Task: estimate the GGA-PBEsol result for Y₃C₂ (R3̄m, no. 166) (+0.8% biaxial strain parallel to (112̄0)).
Answer: density of states within about 0.2 eV of the Fermi energy 0.371 states/eV per atom, strain energy Es 0.980 meV/atom and half-trace of the in-plane stress tensor (compression negative) 0.971 GPa

Q: What does r²SCAN+SOC give for Sr2FeTaO6 (P4/mmm) (+3% biaxial strain in the (001) plane)?
A: The density of states within about 0.2 eV of the Fermi energy is 0.103 states/eV per atom, the largest on-site spin moment is 4.108 μB and the largest orbital moment magnitude on any atom is 0.023 μB.

Q: What does HSE12 give for Sn₄Cu₂Ni (C2/m, no. 12)?
A: The density of states within about 0.2 eV of the Fermi energy is 0.249 states/eV per atom.

Task: estimate the GGA-PBEsol result for CuCo₃Mo₃ (R3m, no. 160) (at p = 16 GPa).
Answer: density of states within about 0.2 eV of the Fermi energy 1.061 states/eV per atom, spin polarization around the Fermi energy -0.10 % and largest on-site spin moment 0.663 μB

Task: estimate the GGA-PBEsol result for Sn₄Cu₂Au (C2/m, no. 12).
Answer: density of states within about 0.2 eV of the Fermi energy 0.373 states/eV per atom, G_VRH 24.42 GPa, Young's modulus (Voigt–Reuss–Hill average) 66.74 GPa, Poisson's ratio (Voigt–Reuss–Hill average) 0.366, longitudinal sound speed in the polycrystalline material 3.542 km/s and polycrystalline shear wave velocity 1.627 km/s

In the lab, unstrained NpS (Fm-3m) shows an ordered moment of 0.9 μB (for Np).
Q: What does HSE12s give for NpS (Fm3̄m, no. 225) (+1.6% biaxial strain parallel to (001)) (remark: doubtful: the cells may be in different spin or electronic states, so their differences needn't come from the stated change)?
A: The density of states within about 0.2 eV of the Fermi energy is 1.058 states/eV per atom, the spin polarization around the Fermi energy is 67.88 %, the largest on-site spin moment is 3.693 μB, the strain energy Es is -23.11 meV/atom and the half-trace of the in-plane stress tensor (compression negative) is 1.461 GPa.

Task: estimate the DFT-LDA result for AgVZr₂ (P4/mmm, no. 123).
Answer: density of states within about 0.2 eV of the Fermi energy 1.061 states/eV per atom and Fermi velocity averaged over the Fermi surface 2.995 10⁵ m/s

Task: estimate the OFR2 result for PtFe₂Mn₃ (P3m1, no. 156) (remark: not the ground state).
Answer: density of states within about 0.2 eV of the Fermi energy 0.981 states/eV per atom, spin polarization around the Fermi energy -55.94 % and largest on-site spin moment 3.590 μB

Task: estimate the GGA-PBEsol result for AlHf₃N₂ (Immm, no. 71).
Answer: density of states within about 0.2 eV of the Fermi energy 0.296 states/eV per atom

Task: estimate the HSE result for Sc₄GaC₂Bi (P6̄m2, no. 187).
Answer: density of states within about 0.2 eV of the Fermi energy 0.226 states/eV per atom, G_VRH 64.88 GPa, Young's modulus (Voigt–Reuss–Hill average) 159.5 GPa, elastic constant C11 205.6 GPa, elastic constant C12 67.26 GPa and elastic constant C13 37.41 GPa

Q: What does DFT-LDA give for Zn₃AuCa (I4mm, no. 107)?
A: The density of states within about 0.2 eV of the Fermi energy is 0.464 states/eV per atom.

Task: estimate the WC result for Ba2TiTaO6 (Fm-3m) (at 4.5 GPa).
Answer: density of states within about 0.2 eV of the Fermi energy 0.202 states/eV per atom